At the PBEsol level, NbHf$_3$O$_8$ (Pm-3m) (external pressure of 3 GPa) shows a volume of 10 Å³ per atom. At the GFN1-xTB (tight binding) level, Cu$_2$AgBr$_3$ (I-4m2) shows a volume of 27 Å³ per atom. According to PBE, Cu$_5$Ge$_2$ (R-3m) has a volume of 14 Å³ per atom. According to EAM (force field), CoNi2Cu (P4mm) (-1% biaxial strain in the (001) plane) has a volume of 11 Å³ per atom. At the MACE-MPA-0 (machine-learned potential) level, ScInO$_3$ (P6$_3$/mmc) shows a volume of 13 Å³ per atom. According to PBEsol, γ-magnesium hydride (Pbcn) (input cell of Pbcn symmetry) has a volume of 10 Å³ per atom. Measurements on MgH2 (P42/mnm) find a volume of 10.27 Å³/atom (diffraction). At the Tersoff (force field) level, GeSi$_9$ (R3m) (-1.5% equibiaxial strain in (0001)) shows a volume of 20 Å³ per atom. At the r2SCAN level, Hf2Sn2S7Se (Cm) (+2% uniaxial strain along [001]) shows a volume of 24 Å³ per atom. According to PBE, MoTi$_3$N$_2$ (Imm2) (-3% equibiaxial strain in (001)) has a volume of 12 Å³ per atom. According to WC, Ga2AsSb (P3m1) has a volume of 26 Å³ per atom. According to LDA, InGa$_2$N$_3$ (P-3m1) has a volume of 10 Å³ per atom. According to PBE, HfZn$_2$SiO$_6$ (R3) has a volume of 10 Å³ per atom. According to PET-OMat-S (machine-learned potential), KNaCr2F8 (Immm) has a volume of 15 Å³ per atom. At the r2SCAN level, hexagonal LiO (P63/mmc) (+0.75% biaxial strain in the (0001) plane) shows a volume of 8 Å³ per atom. In experiments on unstrained LiO (P63/mmc), the volume is 8.37 Å³/atom (diffraction). According to PBE, CdZnSeTe (R3m) (-1.2% biaxial strain in the (10-10) plane) has a volume of 29 Å³ per atom. According to r2SCAN, In$_2$Ba$_3$O$_3$S$_3$ (Imm2) has a volume of 24 Å³ per atom. At the SevenNet-0 (machine-learned potential) level, AlGaAsSb (Pmm2) shows a volume of 27 Å³ per atom. At the PBE level, ZrHfC$_2$ (P4/mmm) (-0.5% uniaxial deformation along [001]) shows a volume of 13 Å³ per atom. According to optB88-vdW, TiSnO$_2$Se (Pmm2) (remark: doubtful: it relaxed to a cell whose proportions differ from the given one's by over 8%) has a volume of 18 Å³ per atom. At the PET-OMAD-S (machine-learned potential) level, In10GaSn (C2) shows a volume of 25 Å³ per atom. According to SevenNet-l3i5 (machine-learned potential), bismuth niobate (Cmmm) has a volume of 15 Å³ per atom. In experiments on BiNbO4 (P-1), the volume is 13.55 Å³/atom (diffraction). According to LDA, Ga$_2$NP (Cm) has a volume of 15 Å³ per atom. According to optB88-vdW, Ru2PtNi (P3m1) (-0.5% biaxial strain in the (0001) plane) has a volume of 14 Å³ per atom. At the PBE+D3(BJ) level, Al$_4$Se$_3$S (P3m1) shows a volume of 24 Å³ per atom. According to PBE, indium phosphide (+1% equibiaxial strain in (001)) has a volume of 27 Å³ per atom. When unstrained InP (F-43m) is measured, the volume is 25.03 Å³/atom (diffraction). At the LDA level, silica (C222$_1$) shows a volume of 13 Å³ per atom. Measurements on SiO2 (C2221) find a volume of 15.08 Å³/atom (diffraction). At the MACE-MPA-0 (machine-learned potential) level, HfZrSi$_2$ (Pmc2$_1$) shows a volume of 17 Å³ per atom. At the r2SCAN level, RbGe2AsBr2 (P-6m2, no. 187) shows a volume of 28 Å³ per atom. According to r2SCAN, In$_8$P$_3$As$_5$ (Pm) (Pm atomic arrangement with 42% mixed pairs) has a volume of 27 Å³ per atom. According to PBEsol, kesterite Cu2ZnSnSe4 (I-4) (+2.4% biaxial strain in the (001) plane) has a volume of 23 Å³ per atom. When unstrained Cu2ZnSnSe4 (I-42m) is measured, the volume is 22.93 Å³/atom (diffraction). At the PBEsol level, monoclinic NaOH (P21/m) shows a volume of 10 Å³ per atom. Measurements on it find a volume of 10.98 Å³/atom (diffraction). At the r2SCAN level, Al$_5$P$_2$As$_2$Sb (Imm2) shows a volume of 23 Å³ per atom.